Calculated properties

Within vdW-DF3-opt1, H₆SeSBr₂ (R3m, rhombohedral) (remark: doubtful: it relaxed to a cell whose proportions differ from the given one's by over 8%) is found to have a volume of 15.2 Å³/atom.

NbRhCuIn (F-43m, cubic) was studied in DFT (PBEsol), where its volume equals 15.5 Å³/atom.

Within DFT (PBEsol), La₄ZrSc₃Bi₂Sb₂ (C2, monoclinic) is found to have a volume of 28.1 Å³/atom.

ScCuOS (P4/nmm) was studied in r2SCAN meta-GGA, where its volume equals 13.6 Å³/atom.

Within r2SCAN+D3(BJ), Pt₈AgPd₃Ge₄ (Cm, monoclinic) is found to have a volume of 15.1 Å³/atom.

Within PET-OMat-S (machine-learned potential), Sc₂TeSe (P4/mmm, tetragonal) is found to have a volume of 23.3 Å³/atom.

Experiment gives Li3NbO4 (C2/m) a volume of 9.39 Å³/atom (20 K, diffraction). Li₃NbO₄ (I4/mmm, tetragonal) was studied in r2SCAN+D3(BJ), where its volume equals 8.7 Å³/atom.

Sr2AuSb (Fm-3m) was studied in HSE06 hybrid DFT, where its volume equals 30.8 Å³/atom.

CeAu₄ZnGa (I-4m2, tetragonal) was studied in MACE-MPA-0 (machine-learned potential), where its volume equals 19.3 Å³/atom.

Fe₂Co₃Si₃ (Amm2, orthorhombic) was studied in DFT-LDA, where its volume equals 10.0 Å³/atom.

ZnCd₂Hg₂Se₂Te₃ (Cm, monoclinic) was studied in PET-OMAD-S (machine-learned potential), where its volume equals 30.6 Å³/atom.

Within DFT (PBEsol), PbTi₂SnO₆ (Amm2, orthorhombic) is found to have a volume of 13.0 Å³/atom.

Experimentally, BaCuBi (P63/mmc) has a volume of 30.43 Å³/atom (diffraction). BaCuBi (P-6m2) was studied in r2SCAN+SOC, where its volume equals 30.9 Å³/atom.

Within r2SCAN meta-GGA, Lu₂GeTe (I-42d, tetragonal) is found to have a volume of 35.5 Å³/atom.

Within r2SCAN meta-GGA, Hf₂ZrNbN₄ (R-3m, rhombohedral) is found to have a volume of 11.5 Å³/atom.

Within vdW-DF2, Mg₂MnCoNi₄N₂ (I4/mmm, tetragonal) (remark: not the ground state) is found to have a volume of 12.1 Å³/atom.